Calculated properties

rhombohedral tungsten(IV) sulfide, uniaxial strain ε = -1% along [0001] by r²SCAN+D3(BJ) → directional harmonic mean hole mass ⟨1/mh*⟩⁻¹ 0.614 m_e, total energy per atom referenced to zero strain 0.279 meV atom⁻¹, σ (uniaxial, tension positive) -0.517 GPa [measured: WS2 (single layer, P63/mmc): hole mass 0.39 m_e (monolayer, film, 300 K, parabolic fit of ARPES bands)]